{"compound": "RuNbCN", "space_group": "Amm2, no. 38", "method": "DFT-HSE06", "E_form [eV per atom]": -0.1}
{"compound": "TiSTe", "space_group": "P-6m2, no. 187", "method": "r²SCAN+D3(BJ)", "E_form [eV per atom]": -1.0}
{"compound": "Ti4NiCu", "space_group": "P4/mmm, no. 123", "method": "DFT-r2SCAN", "E_form [eV per atom]": -0.2}
{"compound": "MnPdPt2O6", "space_group": "Cmmm, no. 65", "method": "mBEEF", "remark": "not the ground state; doubtful: it includes the strain energy of another functional's geometry", "E_form [eV per atom]": -1.0}
{"compound": "BeO (beryllia)", "space_group": "F-43m, no. 216", "method": "MACE-MPA-0 (machine-learned potential)", "E_form [eV per atom]": -2.9, "measured": "BeO (P63mc): formation enthalpy -609.4 kJ/mol, or -3.158 eV/atom (298 K, Kubaschewski thermochemical tables)"}
{"compound": "anti-ThCr2Si2-type Er2BiO2", "space_group": "I4/mmm, no. 139", "method": "SevenNet-l3i5 (machine-learned potential)", "E_form [eV per atom]": -2.7}
{"compound": "Na2CdSnSe3S", "space_group": "P1, no. 1", "method": "DFT-PBEsol", "E_form [eV per atom]": -0.7}
{"compound": "Ir7Sn", "space_group": "Fm-3m, no. 225", "method": "DFT-r2SCAN", "E_form [eV per atom]": 0.0}
{"compound": "HfTiZrNi4Sb4", "space_group": "I-4, no. 82", "method": "PET-OMat-S (machine-learned potential)", "E_form [eV per atom]": -0.6}
{"compound": "InGaB3P5", "space_group": "Cm, no. 8", "method": "DFT (LDA)", "remark": "doubtful: it includes the strain energy of another functional's geometry", "E_form [eV per atom]": -0.1}
{"compound": "K3Y2LuTe6", "space_group": "C2/m", "method": "WC", "remark": "doubtful: it includes the strain energy of another functional's geometry", "E_form [eV per atom]": -1.4}
{"compound": "Cd2AsBr", "space_group": "I-42d, no. 122", "method": "rev-vdW-DF2", "remark": "doubtful: it includes the strain energy of another functional's geometry", "E_form [eV per atom]": -0.4}
{"compound": "Pd5In", "space_group": "R32, no. 155", "method": "DFT-HSE06", "E_form [eV per atom]": -0.4}
{"compound": "PdAuAgIn", "space_group": "I-4m2, no. 119", "method": "RPA@r²SCAN", "E_form [eV per atom]": -0.3}
{"compound": "Ti2ZrMo2", "space_group": "R-3m, no. 166", "method": "DFT (LDA)", "remark": "doubtful: it includes the strain energy of another functional's geometry", "E_form [eV per atom]": -0.1}
{"compound": "LaTiNi2Zn", "space_group": "I-4m2", "method": "SevenNet-l3i5 (machine-learned potential)", "E_form [eV per atom]": -0.4}
{"compound": "As2Se3 (arsenic selenide)", "space_group": "P-3m1, no. 164", "method": "HSE06+D3(BJ)", "E_form [eV per atom]": -0.1, "measured": "As2Se3 (P21/c): formation enthalpy -85.9 kJ/mol, or -0.178 eV per atom (at 298 K, by fluorine combustion calorimetry)"}
{"compound": "TaWV2P4", "space_group": "Fmm2, no. 42", "method": "r²SCAN+SOC", "E_form [eV per atom]": -0.8}
{"compound": "ZrPt3S8", "space_group": "P-3m1", "method": "DFT-HSE06", "remark": "doubtful: it includes the strain energy of another functional's geometry", "E_form [eV per atom]": -0.8}
{"compound": "MgScAu2", "space_group": "Fm-3m", "method": "DFT (LDA)", "E_form [eV per atom]": -0.8}
{"compound": "CaAuAl4Ge2", "space_group": "R-3m, no. 166", "method": "r²SCAN-L", "remark": "doubtful: it includes the strain energy of another functional's geometry", "E_form [eV per atom]": -0.4}
{"compound": "Cs3FI2", "space_group": "P-3m1, no. 164", "method": "SevenNet-0 (machine-learned potential)", "remark": "doubtful: it relaxed to a cell whose proportions differ from the given one's by over 8%", "E_form [eV per atom]": -1.9}
{"compound": "BaSrSi8O18", "space_group": "P312, no. 149", "method": "r²SCAN+D3(BJ)-ATM", "remark": "doubtful: it includes the strain energy of another functional's geometry", "E_form [eV per atom]": -3.1}
{"compound": "Cs2TiTeO6", "space_group": "Fm-3m, no. 225", "method": "mBEEF", "E_form [eV per atom]": -1.7}
{"compound": "Ti3VC2N2", "space_group": "P4mm, no. 99", "method": "SCAN", "E_form [eV per atom]": -1.4}
{"compound": "HfZr2Ir6Pt3", "space_group": "C2/m, no. 12", "method": "SCAN+rVV10", "E_form [eV per atom]": -1.0}
{"compound": "ScSe (scandium monoselenide)", "space_group": "P-6m2, no. 187", "method": "DFT-HSE06", "remark": "doubtful: it includes the strain energy of another functional's geometry", "E_form [eV per atom]": -1.7}
{"compound": "NaHS (sodium hydrogen sulfide)", "space_group": "P21/m, no. 11", "method": "DFT-r2SCAN", "E_form [eV per atom]": -0.8, "measured": "NaHS (R-3m): formation enthalpy -56.5 kcal/mol (298 K)"}
{"compound": "Nb2Ga", "space_group": "I4/mmm, no. 139", "method": "DFT-PBEsol", "E_form [eV per atom]": -0.2}
{"compound": "KGaGeSe4", "space_group": "I-4, no. 82", "method": "PBEsol+D3(BJ)", "E_form [eV per atom]": -0.6}
{"compound": "MgZn3SeTe2S", "space_group": "Pm", "method": "DFT (LDA)", "E_form [eV per atom]": -0.6}
{"compound": "Ca2CrMoO8", "space_group": "I-4m2, no. 119", "method": "DFT-PBEsol", "E_form [eV per atom]": -2.5}